Computed values

MgFePt2 in P4/mmm, #123, +1% biaxial strain in the (001) plane, other dimensions held by SevenNet-l3i5 (machine-learned potential) (remark: doubtful: it relaxed to a cell whose proportions differ from the given one's by over 8%) -> lowest optical phonon at the zone centre (negative if imaginary) 64.73 cm⁻¹
scheelite-type YVO4, +2% uniaxial strain along [001] by DFT-PBEsol -> volume 12 Å³ per atom; vs measured: unstrained YVO4 (I41/amd): volume 13.28 Å³/atom (diffraction)
Ba2Mg2Se3S in Pmm2, #25 by DFT-HSE06 -> mean distance from Se to its nearest neighbour 2.603 Å
CuHgGaTe3 in Cm, #8 by DFT-r2SCAN (remark: without LO-TO splitting) -> highest zone-center phonon 210 cm⁻¹
FeMnNi in I4mm, #107, on the lattice of FePdNi by PBEsol+SOC -> magnetic moment 2.2 μB per atom
NiSnIn in Imma by TM -> theoretical band gap 0.0 eV
NiAgCu3Al2 in Cm, #8 by AM05 -> density of states within about 0.4 eV of the Fermi level 0.317 states/eV per atom
CuPt4 in I4/m, #87, +1.6% biaxial strain in the (001) plane by r²SCAN+SOC -> density of states within about 0.2 eV of the Fermi level 1.030 states/eV per atom, energy relative to the unstrained cell 4.018 meV/atom, mean in-plane stress, positive in tension 2.818 GPa
NiPt2Au9 in C2/m, #12, -1.5% biaxial strain in the (001) plane by DFT-HSE06 -> theoretical band gap 0.0 eV
TiAuGa in F-43m, -2.4% biaxial strain in the (001) plane by DFT-PBEsol -> energy relative to the unstrained cell 9.135 meV/atom, mean in-plane stress, positive in tension -3.300 GPa
α-V2O5 in Pmmn, #59, +2.25% shear strain between [010] and [100] by TASK -> theoretical smallest direct gap 2.788 eV; vs measured: unstrained V2O5 (Pmmn): smallest direct gap 2.3 eV (powder, diffuse reflectance)
Ta4GaSiN2 in P-6m2, #187 by DFT-r2SCAN -> volume 13 Å³ per atom
TiPtZn in P-3m1, #164 by MACE-MPA-0 (machine-learned potential) -> lowest optical phonon at the zone centre (negative if imaginary) 60.36 cm⁻¹
VNb2N3 in Cm, #8 by BEEF-vdW -> volume 10 Å³ per atom
LaTiAu2Zn in I-4m2, #119 by DFT-HSE06 -> theoretical band gap 0.0 eV
CsCN in Pmmn, #59 by DFT (LDA) -> volume 28 Å³ per atom
ScRuNiGa in F-43m, #216 by GAM -> volume 15 Å³ per atom
TaCuSn in P63/mmc, #194 by DFT (LDA) (remark: doubtful: it includes the strain energy of another functional's geometry) -> formation energy 0.1 eV per atom
Li2Be2PSb in P4mm, #99 by DFT-HSE06 -> formation energy -0.4 eV per atom
BaMg2SeS2 in Immm, #71 by DFT (LDA) -> electron effective mass 0.37 electron masses
Ba2N2Br in C2/c, #15, -2.4% uniaxial strain along [100] by DFT-r2SCAN -> longest distance from Br to its first shell of neighbours 3.423 Å, mean transverse strain 0.873 %
In3GaAs3Sb in Pm, -1.5% uniaxial strain along [001] by PET-OMat-S (machine-learned potential) -> volume 30 Å³ per atom
BaZnAsF in P4/nmm, on the lattice of SrZnAsF by HLE17 -> theoretical smallest direct gap 0.892 eV
ordered Ga0.75In0.25N in R3m, #160 by DFT-r2SCAN -> theoretical smallest direct gap 0.939 eV; vs measured: Ga0.75In0.25N (alloy, wurtzite, P63mc): band gap 2.71 eV (film, spectroscopic ellipsometry)
ordered AlP0.5Sb0.5 in Pmc21, #26 by r²SCAN+D3(BJ)-ATM -> volume 24 Å³ per atom
TaNb2Au6Ga3 in Cmmm by r²SCAN+SOC -> density of states within about 0.4 eV of the Fermi level 0.480 states/eV per atom, energy of mixing from NbAu2Ga and TaAu2Ga in the P4/mmm structure -0.574 meV/atom
SnSi3CGe3 in R3m, #160 by DFT-PBEsol -> lowest optical phonon at the zone centre (negative if imaginary) 57.96 cm⁻¹
NbAgGa2 in P4/mmm, #123 by SCAN (remark: doubtful) -> mean Fermi velocity 6.557 10⁵ m/s
Zr2MoAu in Fm-3m by DFT (LDA) (remark: without LO-TO splitting) -> highest zone-center phonon 193 cm⁻¹
SrMg2TeO6 in R-3, #148, at 2.5 GPa by DD-RSH-CAM -> theoretical smallest direct gap 7.480 eV
GaAl3Sb3As in Pmm2, #25, +1.5% biaxial strain in the (100) plane, other dimensions held by WC -> theoretical smallest direct gap 0.328 eV
PdNi8 in I4/mmm by EAM (force field) -> volume 11 Å³ per atom